First-principles data

Crystal; Space group; Case; lab value; Method; Remark; Computed E_g^dir [eV]
BaCaHf₂O₆; #123; -; -; WC; -; 3.792
BrGe₂P; -; freestanding sheet, -2% biaxial strain in its plane; -; HSE03; -; 1.657
Ga5AlAs6; R3; +3.6% biaxial strain in the (0001) plane; -; GGA-PBEsol; doubtful: the gap is so narrow that the bands may be crossed or inverted; 0.064
ZrGe2O6; C222; -; -; HSEsol; -; 5.743
CuPt-ordered InGaP2; R3m; -; band gap = 1.8 eV (CuPt-ordered, 298 K, spontaneously ordered sample, approximate value); PBE+D3(BJ); -; 0.701
fluorite calcium difluoride; -; -; smallest direct gap = 12.1 eV (far-UV reflectance); GW (G0W0@PBE); -; 10.63
matlockite-type SrFCl; P4/nmm; -; -; HSE06@PBE; -; 7.386
AlB₄Sb₅; #44; -; -; optB88-vdW; -; 0.287
MoSTe; #164; -; -; GW (G0W0@LDA); -; 1.683
BiH₂NbO₆; #148; -; -; GGA-PBEsol; -; 1.379
Ge₃Ru₄Sn; #146; -; -; r²SCAN; doubtful: the gap is so narrow that the bands may be crossed or inverted; 0.214
N₂ScY; #123; +0.8% uniaxial strain along [110]; -; optB86b-vdW; doubtful: the gap is so narrow that the bands may be crossed or inverted; 0.029
orthorhombic germanium(II) sulfide; -; -; smallest direct gap = 1.6 eV (single crystal, room-temperature absorption); HSE; -; 1.786
LiI (lithium iodide); #186; -0.75% biaxial strain in the (0001) plane; LiI (P63mc): optical gap = 6.12 eV (film, exciton spectrum); GW (G0W0@PBE); -; 6.422
LuTaO₄ (lutetium orthotantalate); #65; -; -; HSE; -; 4.262
BiSbTe₃; #11; -; -; PBEsol0; -; 0.925